Calculated properties

Mg2Ag2Zn5Al (P4/mbm) / DFT (r2SCAN) / V/N: 17 Å^3/atom
C8H12ClN3O (P-1, triclinic) / r²SCAN+rVV10 / V/N: 9 Å^3/atom
Sc11Fe4Ga9 (Cmmm) / DFT (r2SCAN) / V/N: 18 Å^3/atom
TaNi3Al2 (P4/mmm) / DFT (r2SCAN) / V/N: 12 Å^3/atom
Rb3NaU3Te8 (R-3m) / r²SCAN+rVV10 / V/N: 39 Å^3/atom
Ba2Ag4GeBi3 (P-4m2) / r²SCAN+rVV10 / V/N: 27 Å^3/atom
RhFeTi2Sb2 (R3m, rhombohedral) / DFT (r2SCAN) / V/N: 18 Å^3/atom
Mn4CuO8 (C2/m, monoclinic) / r²SCAN+U / V/N: 12 Å^3/atom
filled skutterudite Os4NdP12 / DFT (r2SCAN) / V/N: 16 Å^3/atom
CsNaAg2Se2 (P-3m1) / r²SCAN+rVV10 / V/N: 26 Å^3/atom
Gd2AgSi3 (Imm2) / DFT (r2SCAN) / V/N: 20 Å^3/atom
Sn2Ba3As4 (C2/c, monoclinic) / r²SCAN+rVV10 / V/N: 33 Å^3/atom; vs experimental value: Sn2Ba3As4 (P21/c): volume = 32.65 Å³/atom (diffraction)